{"compound": "Mo4AuGeC2", "space_group": "P-6m2", "system": "-2.4% uniaxial strain along [11-20]", "method": "HISS", "average volume per atom [Å^3/atom]": 13.1}
{"compound": "Ru2PdNiSiGe3", "space_group": "#6", "method": "PET-OMat-S (machine-learned potential)", "average volume per atom [Å^3/atom]": 14.8}
{"compound": "SrNiCuSi", "space_group": "#160", "method": "r2SCAN", "average volume per atom [Å^3/atom]": 18.9}
{"compound": "GeBi2S2Te2", "space_group": "#25", "system": "at 1 GPa", "method": "optB88-vdW", "average volume per atom [Å^3/atom]": 30.9}
{"compound": "carbon dioxide", "space_group": "#136", "method": "MACE-MPA-0+D3(BJ) (machine-learned potential)", "remark": "doubtful: it relaxed to a cell whose proportions differ from the given one's by over 8%", "average volume per atom [Å^3/atom]": 17.1, "expt.": "CO2 (Pa-3): volume = 14.82 Å³/atom (150 K, diffraction)"}
{"compound": "TiMnFePt", "space_group": "#47", "system": "uniaxial [001] strain of -2.4%", "method": "PBEsol", "average volume per atom [Å^3/atom]": 13.2}
{"compound": "Y2Ni2CGe2", "space_group": "#12", "system": "at 12 GPa", "method": "PBEsol", "average volume per atom [Å^3/atom]": 14.6}
{"compound": "PdAu2Fe4", "space_group": "#65", "method": "PBEsol", "average volume per atom [Å^3/atom]": 13.8}
{"compound": "Ga5Al3TeSe7", "space_group": "#156", "system": "at 6 GPa", "method": "HSE06+D3", "average volume per atom [Å^3/atom]": 22.3}
{"compound": "HfNbSnS6", "space_group": "#163", "method": "rev-vdW-DF2", "average volume per atom [Å^3/atom]": 21.9}
{"compound": "GaBPAs", "space_group": "#160", "system": "(0001) plane strained biaxially by -1.2%", "method": "HSE06", "average volume per atom [Å^3/atom]": 16.5}
{"compound": "Hf2NbAl", "space_group": "#63", "method": "r2SCAN+SOC", "average volume per atom [Å^3/atom]": 19.2}
{"compound": "D03-ordered triiron aluminide", "method": "MEAM (force field)", "average volume per atom [Å^3/atom]": 11.9}
{"compound": "ZnCdTaN3", "space_group": "#8", "method": "r2SCAN", "average volume per atom [Å^3/atom]": 14.0}
{"compound": "AgAlSe2", "space_group": "P42/m", "method": "r2SCAN", "average volume per atom [Å^3/atom]": 29.9, "expt.": "AgAlSe2 (I-42d): volume = 23.83 Å³/atom (diffraction)"}
{"compound": "V3Fe4Ga", "space_group": "#47", "method": "rVV10", "average volume per atom [Å^3/atom]": 12.0}